At the r2SCAN+rVV10 level, NiPtS2Cl2 (P-3m1) (remark: the magnetic order is undecided) shows a magnetization M of 0.3 μB/atom.

At the r2SCAN+rVV10 level, ordered NaIn0.75Al0.25Te2 (P-42m) shows an enthalpy of formation of -0.7 eV atom⁻¹.

According to PBEsol, Sc6C2O2N (C2/m) has an enthalpy of formation of -1.9 eV atom⁻¹.

At the HSE06 level, NaCoPtO4 (Pmmn) shows a computed smallest direct band-gap energy Eg,dir of 3.53 eV.

According to r2SCAN, NiS (Pm-3m) has a computed VBM–CBM gap of 0.0 eV. When NiS (hexagonal NiAs-type, low-temperature phase, P63/mmc) is measured, the band gap is 0.15 eV (single crystal, optical reflectivity).

At the r2SCAN+rVV10 level, CdAlSiAs3 (Cm) shows a magnetization M of 0.0 μB/atom.

According to r2SCAN, InGaS3 (Cc) (without spin polarization) has a ρ_calc of 3.92 g/cc and a cohesive energy per atom of 3.62 eV atom⁻¹.

At the r2SCAN+rVV10 level, 2H-WSeS (P63mc) (temperature: 300) shows a c-axis κ_lat at 300 K from first-principles Boltzmann transport (r²SCAN) of 3.24 W/(m K) and a relative increase in κph at T = 300 K with all elements monoisotopic (r²SCAN including dispersion forces) of 7.8 %.

According to r2SCAN, a (10-13)-oriented surface of CrB2 (P63/mmc) has a work function φ of 4.9 eV. Experimentally, CrB2 (P6/mmm) has a work function of 3.36 eV.

At the r2SCAN level, NaSi2As3 (Cc) shows a shear modulus G of 19 GPa and an E of 51 GPa.

At the r2SCAN+DMFT at 600 K with a fixed double counting, paramagnetic, with an assumed rate for phonons level, Ho3Mn2Ni7 (R-3m) (double counting: fixed, bands: r2scan, kelvin: 600) shows a ρ_DMFT(600 K) of 139 μΩ·cm and a DMFT Seebeck coefficient at 600 K of 7 uV/K.

At the Boltzmann equation in PET-MAD, on a structure that the potential relaxed and DFT didn't level, PbLuCuS3 (Pnma) (temperature: 300) shows an isotropic average of the lattice thermal conductivity κl at 300 K from MLP-based BTE calculations of 0.65 W/(m K), a highest principal lattice thermal conductivity at 300 K from the Peierls–Boltzmann equation with a machine-learned force field of 1.03 W/(m K), a lattice contribution to the thermal conductivity at 300 K, minimized over direction (Boltzmann equation, ML interatomic potential) of 0.35 W/(m K), a ratio of largest to smallest principal lattice thermal conductivity at 300 K from the phonon Boltzmann equation with a machine-learnt potential of 2.96, an orientation-averaged phonon thermal conductivity at 300 K excluding phonon-isotope scattering (BTE with MLIP force constants) of 0.65 W/(m K) and a mean frequency-normalised phonon linewidth at 300 K from MLIP-based Boltzmann transport of 6.54 %.

According to r2SCAN, LaScTe2 (R-3m) has a width of the hyperbolic energy window of 0.00 eV, a CIELAB chroma of 22, a CIE L* of 46, an a* value of 20, a b* color value (+ yellow, − blue) of -8 and a lowest of the three principal plasma energies of 4.36 eV.

At the r2SCAN level, ScVN2 (P63/mmc) shows a ρ_calc of 5.31 g/cc, a signed distance to the hull of all other phases (positive above) of 70 meV per atom and a cohesive energy per atom of 6.27 eV atom⁻¹.

According to HSE06, Be3AlN3 (P-31m) has an enthalpy of formation of -1.1 eV atom⁻¹.

According to r2SCAN, TaBeB (P63/mmc) has an electrical resistivity of a square nanowire 8 nm wide at 300 K (r2SCAN) of 50.5 μΩ·cm.

At the r2SCAN, at 300 K with vibrations level, ordered Hf1.5Ti0.5Ni (Fd-3m) shows a phonon-corrected volume V at 300 K from the r2SCAN meta-GGA of 17.15 Å^3/atom.

At the r2SCAN level, ordered LuI0.5Br2.5 (P4322) shows a shear modulus G of 3 GPa and an E of 7 GPa.

At the r2SCAN level, ordered PdI1.5Br0.5 (C2221) shows a bulk elastic modulus of 9 GPa.

According to r2SCAN, NH4LiZnBr4 (Pna21) has an enthalpy of formation of -0.9 eV atom⁻¹.

At the HSE06 level, Ga4Al3Ge14P7 (Pmm2) (temperature: 300) shows a c-axis lattice thermal conductivity at 300 K from the Boltzmann transport equation with HSE06 of 24.80 W/(m K) and a relative increase in HSE06 κph at T = 300 K with all elements monoisotopic of 7.1 %.

At the Boltzmann equation in r2SCAN+rVV10 level, InAlSb2 (I-42d) (temperature: 300) shows a directionally averaged lattice thermal conductivity κL at 300 K from the r2SCAN phonon BTE of 14.58 W/(m K), a smallest eigenvalue of the κL tensor at 300 K (r2SCAN-BTE) of 13.61 W/(m K), a lattice thermal conductivity anisotropy ratio κ_max/κ_min at 300 K (BTE, r2SCAN) of 1.11, a ⟨Γ/ω⟩ (phonon BTE, r2SCAN, 300 K) of 0.59 % and a wave-like tunneling fraction of the lattice thermal conductivity at 300 K from the Boltzmann transport equation with r2SCAN of 0.70 %.

At the r2SCAN level, calcite-type TiBO3 shows a computed VBM–CBM gap of 0.4 eV.

At the r2SCAN level, a (0 2 3)-oriented surface of BaPd3Sb4 (Cmcm) shows a work function φ of 4.0 eV.

According to r2SCAN, Lu5Zr2TiN8 (C2/m) has a 555 nm reflectivity contrast between light polarizations of 3 points.

At the r2SCAN level, Ca2Al2SnSi6O18(OH)2·2H2O (P21/c) shows a magnetization M of 0.0 μB/atom.

At the r2SCAN+U level, natrotantite (Na2Ta4O11) (without spin polarization) shows an enthalpy of formation of -3.1 eV atom⁻¹.

At the r2SCAN level, TlTiO(AsO4) (Pna21) shows an enthalpy of formation of -2.1 eV atom⁻¹.

According to r2SCAN+rVV10, for the best-conducting or the mean polarisation, PbLuMn2Te8 (Amm2) has a ħω_p of the lowest plasmon (most conductive polarisation or polarisation average) of 1.93 eV.

At the r2SCAN level, Ni2CrWO8 (Amm2) shows a bulk elastic modulus of 81 GPa.

According to phonons alone in r2SCAN, at 300 K, NaNiGa2Al4 (P4/mmm) has an electron λ_mfp (300 K, r2SCAN) of 13.0 nm.

According to G0W0 with spin-orbit coupling, AlSiTe3 (R-3) has a computed VBM–CBM gap of 1.8 eV.